DFT results

| Crystal | Symmetry | Case | Theory | Remark | Highest zone-center phonon frequency [cm-1] | experiment |
|---|---|---|---|---|---|---|
| orthorhombic MoTa2 | Fmmm, #69 | - | EAM (force field) | without LO-TO splitting | 208 | - |
| trigonal Mg2O3Zn | P-3m1, #164 | +3% biaxial strain parallel to (0001) | DFT (PBEsol) | without LO-TO splitting | 582 | - |
| monoclinic AsIn6P4Sb | Cm, #8 | - | GFN1-xTB (tight binding) | without LO-TO splitting | 339 | - |
| tetragonal ordered Ga0.5Al0.5N | P4/mmm, #123 | -3% [001] uniaxial strain, lateral dimensions fixed | DFT (PBE) | without LO-TO splitting | 695 | - |
| Os | P63/mmc | +0.75% biaxial strain in the (0001) plane | PET-OMat-S (machine-learned potential) | without LO-TO splitting | 204 | - |
| Cs2PbGeO4 | C2 | - | SevenNet-0+D3(BJ) (machine-learned potential) | without LO-TO splitting | 645 | - |
| rhombohedral ordered Ga0.6Al0.4Sb0.8As0.2 | R3m, #160 | - | PET-OMAD-S (machine-learned potential) | without LO-TO splitting | 348 | - |
| lonsdaleite silicon | - | uniaxially strained by +0.5% along [1-100] | SCC-DFTB (tight binding) | without LO-TO splitting | 508 | unstrained Si (4-layer polytype, P63/mmc): highest zone-centre phonon = 516 cm⁻¹ (powder, Raman at room temperature) |
| rhombohedral ordered Cd0.5Zn0.5Se0.5Te0.5 | R3m, #160 | -0.8% biaxial strain parallel to (0001) | PET-MAD-S 1.6 (machine-learned potential) | without LO-TO splitting | 204 | - |
| rhombohedral ordered Mg0.25Cd0.5Zn0.25Se | R3m, #160 | - | DFT (PBEsol) | without LO-TO splitting | 301 | - |
| ilmenite-type lithium niobate | - | under biaxial strain of +2.4% in the (0001) plane, other dimensions fixed | DFT (PBEsol) | without LO-TO splitting | 754 | unstrained LiNbO3 (R-3): highest zone-centre phonon = 738 cm⁻¹ (powder, Raman scattering) |
| Ti2Ag | I4/mmm | on the lattice of Zr2Ag | CHGNet 0.3.0 (machine-learned potential) | doubtful: it relaxed to a cell whose proportions differ from the given one's by over 8%; without LO-TO splitting | 138 | - |